DFT results

Calculations on CrWTaN₃ [#156] with r2SCAN+rVV10 yield a net magnetic moment μ of 0.35 μB/atom.
With DFT-PBE, we obtain for SnCu₂Au [#38] (-0.5% biaxial strain in the (001) plane) a first-shell Sn bond distance (max.) of 3.175 Å and an ε⊥ (normal to the (001) plane) of 0.931 %.
With DFT-PBE, we obtain for V₂IrAu₂C₅ [#44] a net magnetic moment μ of 0.00 μB/atom.
With BLYP, we obtain for NiCoVSi₃ [#160] (+3.6% uniaxial strain along [0001]) a D(E) averaged from about 0.4 eV below to about 0.4 eV above EF of 0.552 states/eV per atom.
With rev-vdW-DF2, we obtain for Sn₂AsBr [#31] (+1% biaxial strain in the (010) plane) (remark: doubtful) an average electron effective mass of 0.21 mₑ.
With r2SCAN+rVV10, we obtain for aluminium nitride [#187] a single-crystal elastic constant C44 of 37.63 GPa and a Voigt-Reuss-Hill Poisson ratio ν_VRH of 0.285. In the lab, AlN (hexagonal, P63mc) shows a Poisson's ratio of 0.25 (ceramic).
Calculations on tetragonal hafnium(IV) oxide with MACE-MPA-0+D3(BJ) (machine-learned potential) yield a volume of 11.0 A^3/atom. In experiments on HfO2 (P21/c), the volume is 11.53 Å³/atom (diffraction).
Calculations on Ru2GeSi [P21] (+1.5% uniaxial strain along [010]) with DFT-PBE yield a lowest q = 0 optical phonon frequency ν_opt (minus sign if imaginary) of 128.4 cm-1.